| compound | space group | system | functional | remark | calculated bandgap [eV] | experimental value |
|---|---|---|---|---|---|---|
| Be1 O3 Zn2 | Cmc21 | - | DFT-HSE06 | - | 3.94 | - |
| Br5 Cs3 I2 Sn2 | I4/mmm | - | r²SCAN+rVV10 | - | 1.04 | - |
| Cl6 La1 Sn1 Tl1 | P3 | - | DD-r²SCANH with spin-orbit coupling | - | 4.56 | - |
| As1 Na1 Sr1 Te3 | P1 | - | GW (G0W0@r²SCAN) | - | 2.19 | - |
| Cd3 Li1 Mg1 P3 | Cm | - | DD-RSH-CAM with spin-orbit coupling | - | 1.25 | - |
| Hg1 In1 Mg2 | I4/mmm | NM calculation | DFT-r2SCAN | - | 0.00 | - |
| B3 I2 Li2 N3 | P321 | - | DFT-HSE06 | - | 5.10 | - |
| O2 Pb1 Sr1 | R-3m | - | DFT-HSE06 | - | 2.52 | - |
| BaPbF6 (barium hexafluoroplumbate) | R-3 | - | G0W0 with spin-orbit coupling | - | 6.96 | - |
| Cd1 Cl6 O4 Tb4 | P-3m1 | - | vdW-DF-cx | 4f levels left out | 4.05 | - |
| As1 Cu1 Mg1 Se4 | I-4 | - | DFT-HSE06 | - | 1.39 | - |
| I1 In2 Li1 Se3 | Cm | - | DFT-HSE06 | - | 2.20 | - |
| Li6CaPb2O6 | R-3 | - | DFT-HSE06 | - | 3.35 | - |
| YAl2SbSe6 | Pm | - | DD-r²SCANH with spin-orbit coupling | - | 1.91 | - |
| H6 Ir1 K1 Sr1 | F-43m | - | DFT-HSE06 | - | 4.58 | - |
| Na1 Nb2 O6 Rb1 | P4mm | - | DFT-r2SCAN | - | 2.06 | - |
| TaNbSn | P3112 | - | DFT-r2SCAN | - | 0.00 | - |
| ThCr2Si2-type SrCo2Si2 | - | - | DFT-PBEsol | - | 0.00 | - |
| N1 O3 Re1 Sr2 | Immm | - | DFT-r2SCAN | - | 0.00 | - |
| Na3POS3 | Cmc21 | - | GW (G0W0@r²SCAN) | - | 5.39 | - |
| Ba1 O8 Pb1 W2 | I-4 | - | DFT-HSE06 | - | 5.00 | - |
| Au1 K1 Mo1 O4 | C2/c | - | DFT-HSE06 | - | 3.65 | - |
| TlGaSe2 | I4/mcm | - | DFT-HSE06 | - | 1.03 | TlGaSe2 (monoclinic, C2/c): band gap 1.95 eV (indirect) |
| Zn(SeCN)2 (zinc selenocyanate) | Fdd2 | - | DFT-HSE06 | - | 4.89 | - |
| BiAuO2 | R-3m | - | DFT-HSE06 | - | 1.57 | - |
| BaMg2Si2 | I4/mmm | - | DFT-HSE06 | - | 0.00 | - |
| MoO3 (molybdenum trioxide) | Pc | - | DD-r²SCANH with spin-orbit coupling | - | 4.05 | MoO3 (Pnma): band gap 2.8 eV (powder, diffuse reflectance) |
| Al2 Co1 Hf6 | P-62m | - | DFT-r2SCAN | - | 0.00 | - |
| Cs1 Lu1 S2 | P63/mmc | - | DFT-HSE06 | - | 3.04 | - |
| B1 Pd3 Sc1 | Pm-3m | - | DFT-r2SCAN | - | 0.00 | - |
| Cs1 K1 P2 Sn2 | P63/mmc | - | DFT-HSE06 | - | 0.99 | - |
| LuRh3H4 | Pm-3m | - | DFT-r2SCAN | - | 0.00 | - |